We ran GW (G0W0@PBE) on cubic perovskite SnPbO3 (starting from the Pm-3m structure) and found that its theoretical smallest valence-to-conduction band gap at the same k-point is 3.312 eV. Experiment gives SnPbO3 (Fd-3m) a band gap of 2.8 eV (powder, UV-vis diffuse reflectance).